{"compound": "IrSrGe3", "space_group": "I4mm", "system": "(100) surface plane, 11.1 Å thick film", "method": "r2SCAN", "surface energy σ [J/m2]": 0.93}
{"compound": "AlCu2Ca", "space_group": "P63/mmc", "method": "PBEsol", "ΔE_f [eV atom⁻¹]": -0.25}
{"compound": "ordered PbSe0.5Te0.5", "space_group": "Pmm2", "method": "PBE0", "calculated bandgap energy [eV]": 1.52, "experiment": "PbSe0.5Te0.5 (alloy, Fm-3m): band gap = 0.3 eV (300 K, optical gap)"}
{"compound": "Al5IrTi", "space_group": "P4/mmm", "system": "Va(Al)^{0} (12-fold site), supercell of 28 atoms", "method": "PBEsol", "DOS near E_F (about ±0.4 eV) [states/eV per atom]": 0.419}
{"compound": "ordered AlAs0.6Sb0.4", "space_group": "Cm", "system": "(010) surface plane, 6.2 Å thick film", "method": "PBEsol", "surface energy σ [J/m2]": 0.74}
{"compound": "ZrB12 (zirconium dodecaboride)", "space_group": "Fm-3m", "system": "(001) surface plane, 7.4 Å thick film", "method": "HSE06", "vacuum work function [eV]": 5.49}
{"compound": "Ni3YSi2", "space_group": "P6/mmm", "method": "PBEsol", "volume [Å³/atom]": 13.5}
{"compound": "BiSnSc4N2", "space_group": "P-6m2", "system": "Bi(Sn)^{0}, supercell of 32 atoms", "method": "r2SCAN", "DOS near E_F (about ±0.4 eV) [states/eV per atom]": 0.454}
{"compound": "Co2NbTe3", "space_group": "P21/m", "system": "Va(Co)^{0} (9-fold site), supercell of 24 atoms", "method": "PBEsol+DMFT", "largest local d moment surviving at long times in the paramagnet [μB]": 0.938, "largest equal-time local magnetic moment of any d shell [μB]": 1.756}
{"compound": "Y8SiTe3Se3", "space_group": "R-3m", "method": "r2SCAN", "DOS near E_F (about ±0.4 eV) [states/eV per atom]": 0.429}
{"compound": "SrCaAuAg", "space_group": "F-43m", "system": "(110) surface, 5.2 Å film", "method": "HSE06", "remark": "doubtful", "DOS near E_F (about ±0.2 eV) [states/eV per atom]": 0.577}
{"compound": "Ni6ScGe4", "space_group": "P-6m2", "system": "Bi(Ge) (9-fold site), sublattice concentration 1/12", "method": "PBEsol", "substitution energy [eV]": 2.46}
{"compound": "CsMg4SbBi2", "space_group": "P4/mmm", "system": "Cs(i)^{0}, supercell of 32 atoms", "method": "r2SCAN", "maximum atomic displacement in the host lattice [angstrom]": 0.195}
{"compound": "Zr3CAs", "space_group": "Cmcm", "method": "PET-OMAD-S (machine-learned potential)", "ΔE_f [eV atom⁻¹]": -1.06}
{"compound": "Zr2O", "space_group": "P42/mnm", "system": "(001) surface plane, 9.8 Å thick film", "method": "r2SCAN", "surface energy σ [J/m2]": 1.87}
{"compound": "Ir3Ru", "space_group": "P63/mmc", "system": "Pd(Ir), sublattice concentration 1/18", "method": "TM", "remark": "doubtful: it includes the strain energy of another functional's geometry", "substitution energy [eV]": 0.51}